First-principles data

Formula & Space group & System & Theory & Remark & Result & experiment \\
\hline
HgInPTe & R3m & -1.5% biaxial strain in the (10-10) plane & DFT-PBEsol & - & min. optical phonon freq. at Γ (imag. as negative) 23.75 cm-1 & - \\
Li$_2$HgCl$_4$ & I-42m & at 0.5 GPa & DFT-PBEsol & - & min. optical phonon freq. at Γ (imag. as negative) 55.09 cm-1; orientationally averaged electronic relative permittivity ε$_r$,∞ 3.185; directionally averaged long-wavelength refractive index 1.785; linear birefringence (e-ray index minus o-ray index) 0.018 & - \\
Zn$_4$Si & I4/m & - & DFT-HSE06 & - & min. optical phonon freq. at Γ (imag. as negative) 97.40 cm-1 & - \\
LuScTe$_2$BrCl & Pmm2 & +1.5% biaxial strain in the (001) plane & rVV10 & - & min. optical phonon freq. at Γ (imag. as negative) 48.15 cm-1 & - \\
Cu$_4$S$_3$O & I-42m & at 7.5 GPa & DFT-PBEsol & - & min. optical phonon freq. at Γ (imag. as negative) 73.22 cm-1 & - \\
Li$_4$PbSb$_2$ & R-3m & - & DFT-HSE06 & - & min. optical phonon freq. at Γ (imag. as negative) 47.76 cm-1 & - \\
MgZrCo4 & F-43m & - & DFT-HSE06 & doubtful: the run may have ended in a false, metastable or unconverged electronic or spin state & min. optical phonon freq. at Γ (imag. as negative) -491.2 cm-1 & - \\
Zr$_3$FeZn$_2$ & P4/mmm & - & DFT-r2SCAN & - & min. optical phonon freq. at Γ (imag. as negative) 75.37 cm-1 & - \\
HgZn$_3$Te$_4$ & R3m & - & DFT-HSE06 & - & min. optical phonon freq. at Γ (imag. as negative) 25.22 cm-1 & - \\
NaPbIrH$_6$ & P3m1 & - & DFT-r2SCAN & - & min. optical phonon freq. at Γ (imag. as negative) 57.22 cm-1; orientationally averaged electronic relative permittivity ε$_r$,∞ 5.380; directionally averaged long-wavelength refractive index 2.319; linear birefringence (e-ray index minus o-ray index) -0.328 & - \\
Rh$_6$CuNiAl$_4$ & I4/mmm & - & DFT-r2SCAN & - & min. optical phonon freq. at Γ (imag. as negative) 95.73 cm-1 & - \\
ZrTiTe$_4$ & P2/m & -1% uniaxial strain along [001] & r2SCAN+D3(BJ) & - & min. optical phonon freq. at Γ (imag. as negative) 76.92 cm-1 & - \\
SiC & Cmmm & at 6 GPa & BEEF-vdW & - & min. optical phonon freq. at Γ (imag. as negative) 246.8 cm-1 & - \\
Mg$_5$ZnS$_3$Se$_3$ & R3 & - & DFT-r2SCAN & - & min. optical phonon freq. at Γ (imag. as negative) 69.71 cm-1 & - \\
MgCdSe$_2$ & P4/mmm & - & PET-OMat-S (machine-learned potential) & - & min. optical phonon freq. at Γ (imag. as negative) 45.36 cm-1 & - \\
MgZnCdSnSe$_4$ & I-4 & - & DFT-PBEsol & - & min. optical phonon freq. at Γ (imag. as negative) 39.43 cm-1; orientationally averaged electronic relative permittivity ε$_r$,∞ 7.834; directionally averaged long-wavelength refractive index 2.799 & - \\
CsRb$_3$K$_2$As$_2$ & P3m1 & +1% uniaxial strain along [0001] & DFT-PBEsol & - & min. optical phonon freq. at Γ (imag. as negative) 38.04 cm-1 & - \\
Cd4SSe2Te & P-4m2 & at 4 GPa & Stillinger-Weber (force field) & - & min. optical phonon freq. at Γ (imag. as negative) 63.16 cm-1 & - \\
ZrV$_2$N$_3$ & R32 & - & DFT-PBEsol & - & min. optical phonon freq. at Γ (imag. as negative) 191.2 cm-1; basal-plane ρ$_e$-ph at 300 K 95.97 micro-ohm cm; phonon resistivity ρ$_{ph}$ parallel to c at T = 300 K 43.86 micro-ohm cm; electron-phonon coupling strength λ 0.425; average distance an electron travels between collisions at 300 K 2.885 nm & - \\
Ag$_3$Al$_5$ & Fmm2 & - & PET-OMAD-S (machine-learned potential) & - & min. optical phonon freq. at Γ (imag. as negative) 70.37 cm-1 & - \\
In$_3$GaAs$_4$ & P-4m2 & - & PET-OMAD-S (machine-learned potential) & - & min. optical phonon freq. at Γ (imag. as negative) 44.35 cm-1 & - \\
Cd3Hg2S4Te & Imm2 & -1.5% biaxial strain in the (100) plane & DFT-PBEsol & - & min. optical phonon freq. at Γ (imag. as negative) 16.53 cm-1 & - \\
Ga3Al2N2As3 & R3m & on the lattice of Ga3Al2N2P3 & DFT-PBEsol & - & min. optical phonon freq. at Γ (imag. as negative) 33.43 cm-1 & - \\
In$_2$Ga$_2$AsSb$_3$ & P-4m2 & - & DFT-PBEsol & - & min. optical phonon freq. at Γ (imag. as negative) 40.21 cm-1 & - \\
TaFe$_2$In & Fm-3m & - & DFT-r2SCAN & - & min. optical phonon freq. at Γ (imag. as negative) 170.1 cm-1 & - \\
CoPSe & P2$_1$3 & - & DFT-r2SCAN & - & min. optical phonon freq. at Γ (imag. as negative) 165.3 cm-1 & - \\
AgAlS2 & P3m1 & - & DFT-r2SCAN & - & min. optical phonon freq. at Γ (imag. as negative) 34.46 cm-1 & - \\
Ti$_3$SSe$_3$Te$_2$ & P3m1 & - & r2SCAN+D3(BJ) & - & min. optical phonon freq. at Γ (imag. as negative) 19.73 cm-1 & - \\
Cd$_3$ZnS$_3$Se & P3m1 & - & Stillinger-Weber (force field) & - & min. optical phonon freq. at Γ (imag. as negative) 56.12 cm-1 & - \\
Sn$_2$PtS$_6$ & C2/m & - & rVV10 & - & min. optical phonon freq. at Γ (imag. as negative) 63.41 cm-1 & - \\
TeO$_2$ & C2 & - & DFT-r2SCAN & - & min. optical phonon freq. at Γ (imag. as negative) 103.7 cm-1; orientationally averaged electronic relative permittivity ε$_r$,∞ 4.492; directionally averaged long-wavelength refractive index 2.119 & TeO2 (alpha, tetragonal paratellurite, P41212): electronic permittivity = 5.38 (single crystal, along c, 300 K, FT-IR reflectance); TeO2 (phase not stated): refractive index = 2.26 (at 633 nm, circularly polarised light) \\
L12 Ni$_3$Co & Pm-3m & - & DFT-r2SCAN & - & min. optical phonon freq. at Γ (imag. as negative) 214.8 cm-1 & - \\